Sr3P3O10Cl (Pnma): theory against experiment

Volume
- calculated, r2SCAN: 14.71 Å³/atom
- measured: 14.64 Å³/atom (diffraction)